Simulation summary

r²SCAN+rVV10 run on V2OTeI2 in P4mm, under an applied pressure of 2 GPa finished: change in cell volume = -5.029 %
DFT-PBEsol run on PtCo3SiGe3 in Pm finished: density = 9.684 g/cm^3, mean nearest-neighbor separation = 2.326 Å, lattice parameter a = 5.306 Å, b-axis lattice constant = 3.301 Å, lattice parameter c = 6.050 Å, conventional unit cell angle β = 90.67 °
PET-OMat-S (machine-learned potential) run on ordered Ta0.5Nb0.5W in F-43m finished: atomic volume = 17.1 Å³ per atom
PBE+D3(BJ) run on MnC2O6 in P21/c, magnetic ordering: ferromagnetic finished: atomic volume = 14.0 Å³ per atom; vs observed: MnC2O6 (C2/c): volume = 14.68 Å³/atom (diffraction)